Calculated properties

Task: estimate the HSE result for SrAgTaS4 (space group P21/m) (remark: doubtful: it relaxed to a cell whose proportions differ from the given one's by over 8%).
Answer: calculated energy gap 3.1 eV

Q: What does HSE12s give for the (010) face of La₃Mn₂N₅ (space group Immm) (d_slab = 7.5 Å) (remark: not the ground state)?
A: The calculated energy gap is 0.0 eV.

Q: What does HISS give for the (010) face of ordered Hf₀.₅Ti₀.₅MoN₂ (space group C2/m) (d_slab = 7.2 Å)?
A: The calculated energy gap is 0.0 eV.

Q: What does HSE give for Ti2Pt2SeS3Te4 (space group P1)?
A: The calculated energy gap is 0.0 eV.

Q: What does r2SCAN+rVV10 give for the (110) face of Ba₂Nb₂O₇ (space group C2/m) (d_slab = 6.2 Å)?
A: The calculated energy gap is 4.5 eV.

Q: What does HSE give for AlPtNi12Cu2 (space group I4/mmm)?
A: The calculated energy gap is 0.0 eV.

Task: estimate the HSE result for ordered In₀.₄Al₀.₆P₀.₈As₀.₂ (space group Imm2).
Answer: calculated energy gap 2.1 eV

Task: estimate the HSE result for the (110) surface of PtPd5Ag4 (space group P4/mmm) (3.9 Å film).
Answer: calculated energy gap 0.0 eV

Q: What does AM05 give for Ca4SiGeO8 (space group Cmmm)?
A: The calculated energy gap is 4.0 eV.

Task: estimate the vdW-DF-C09 result for the (100) surface of MnAlGe (space group Pnma) (9.3 Å film).
Answer: calculated energy gap 0.0 eV
Experiment gives bulk MnAlGe (P4/nmm) a band gap of 0 eV (metallic, no gap).

Task: estimate the HISS result for SrCaRu4Ga10 (space group C2/m).
Answer: calculated energy gap 0.0 eV

Task: estimate the MS0 result for the (11-20) surface of Zr4SnC2Sb (space group P-6m2) (6.7 Å film).
Answer: calculated energy gap 0.0 eV

Task: estimate the HISS result for the (001) face of PdAu₂Sn₂ (space group C2/c) (d_slab = 6.6 Å).
Answer: calculated energy gap 0.0 eV

Q: What does r2SCAN+D3(BJ) give for a sheet of Hf3TiS8 (space group R-3m) (2 layers)?
A: The calculated energy gap is 1.0 eV.

Q: What does vdW-DF-cx give for the (100) face of MnNi₅ (space group Cmmm) (d_slab = 3.5 Å)?
A: The calculated energy gap is 0.0 eV.

Q: What does vdW-DF2 give for the (101) face of ZnAl₂Se₄ (space group I4̄2m) (d_slab = 4.9 Å)?
A: The calculated energy gap is 1.2 eV.
Experimentally, bulk ZnAl2Se4 (I-4) has a band gap of 3.52 eV (13 K, optical energy gap).